Simulation summary

## V2CGe [R3m, rhombohedral]
PBEsol results
lowest optical-branch frequency at the BZ center (negative for an imaginary mode): 146.9 cm-1
ab-plane electron-phonon resistivity at room temperature: 17.74 uOhm cm
c-axis resistivity due to electron-phonon scattering at room temperature: 33.13 uOhm cm
electron-phonon mass enhancement parameter λ: 0.401
electronic MFP λ_e (T = 300 K): 6.063 nm
observed: V2CGe (P63/mmc): resistivity 21 μΩ cm (295 K)